cubic AlPt4Ti [F-43m, #216] by EAM (force field) => bulk elastic modulus 166 GPa
cubic PbGe [F-43m, #216], at the lattice parameters of SnGe by vdW-DF-cx => bulk elastic modulus 65 GPa
hexagonal ordered Mg0.2Cd0.8O [P6_3mc, #186] by SevenNet-l3i5 (machine-learned potential) => bulk elastic modulus 99 GPa
rhombohedral BiLi6NaO6 [R-3m, #166] by PBE => bulk elastic modulus 82 GPa
fcc iridium by PBEsol => bulk elastic modulus 391 GPa [experiment: bulk modulus 355 GPa (fcc, 300 K)]
trigonal Hg2MgS2Se [P3m1, #156] by SevenNet-0 (machine-learned potential) => bulk elastic modulus 45 GPa
tetragonal HgCd2SSe2 [I-4m2, #119] by PBE => bulk elastic modulus 47 GPa
tetragonal AlGa2Fe9 [I4/mmm, #139] by PET-OMat-S (machine-learned potential) => bulk elastic modulus 114 GPa
hexagonal ordered Sn0.5Ge0.5 [P6_3/mmc, #194] by GFN1-xTB (tight binding) (remark: doubtful: it relaxed to a cell whose proportions differ from the given one's by over 8%) => bulk elastic modulus 99 GPa
monoclinic ScSb3SeTe5 [Cm, #8] by MACE-MPA-0+D3(BJ) (machine-learned potential) (remark: doubtful: it relaxed to a cell whose proportions differ from the given one's by over 8%) => bulk elastic modulus 34 GPa
Ti3CoSi8 [Pm-3m] by PET-OMat-S (machine-learned potential) => bulk elastic modulus 105 GPa
B1 chromium mononitride by PBE (remark: not the ground state) => bulk elastic modulus 200 GPa [experiment: bulk modulus 257 GPa (powder, 300 K, synchrotron X-ray diffraction in a large-volume press)]
cubic Co (cobalt) [Fm-3m, #225] by PBE => bulk elastic modulus 216 GPa [experiment: bulk modulus 182 GPa (300 K)]
cubic In3BP4 [P-43m, #215] by PBEsol+D3(BJ) => bulk elastic modulus 85 GPa
orthorhombic NiFe2Mn2 [Fmm2, #42] by PET-OMat-S (machine-learned potential) => bulk elastic modulus 157 GPa
MgCdZn2O4 [P1] by SevenNet-0 (machine-learned potential) => bulk elastic modulus 106 GPa
monoclinic Ni3PdSi4 [Pm, #6] by PET-OMat-S (machine-learned potential) => bulk elastic modulus 158 GPa
monoclinic ordered Hf1.5Zr1.5O [C2, #5] by SevenNet-l3i5 (machine-learned potential) => bulk elastic modulus 136 GPa
monoclinic Sn2FeNaO6 [C2/c, #15] by MACE-MPA-0 (machine-learned potential) (remark: not the ground state) => bulk elastic modulus 71 GPa
rhombohedral Cs2Rb2PCl [R-3m, #166] by PBE => bulk elastic modulus 8 GPa
trigonal InAuSe2 [P3m1, #156] by MACE-MPA-0 (machine-learned potential) => bulk elastic modulus 29 GPa
hexagonal Zn3B2Ge3C2 [P-6m2, #187] by PET-OMat-S (machine-learned potential) => bulk elastic modulus 101 GPa
trigonal Be2HgCdS4 [P3m1, #156] by PBE => bulk elastic modulus 63 GPa
TiN [Fm-3m], on the lattice of ScN by LDA => bulk elastic modulus 134 GPa [experiment: unstrained TiN (cubic, Fm-3m): bulk modulus 325 GPa]
MnTi2ZrO6 [R3] by PET-OMat-S (machine-learned potential) => bulk elastic modulus 172 GPa
hexagonal LiH (lithium hydride) [P6_3/mmc, #194] by PBEsol => bulk elastic modulus 30 GPa [experiment: LiH (NaCl structure, Fm-3m): bulk modulus 35.7 GPa]
hexagonal FePd (iron palladium) [P6_3/mmc, #194] by MACE-MPA-0 (machine-learned potential) => bulk elastic modulus 165 GPa
trigonal GaSc2N3 [P-3m1, #164], at the lattice parameters of Sc2AlN3 by PBEsol => bulk elastic modulus 250 GPa
orthorhombic Co7Fe [Fmmm, #69] by EAM (force field) => bulk elastic modulus 170 GPa
γ-copper iodide by PBE => bulk elastic modulus 38 GPa [experiment: bulk modulus 35.5 GPa]
trigonal Sn2NiLi [P-3m1, #164] by MACE-MPA-0 (machine-learned potential) => bulk elastic modulus 37 GPa
Cd3Se2Te [P-3m1] by PBEsol => bulk elastic modulus 66 GPa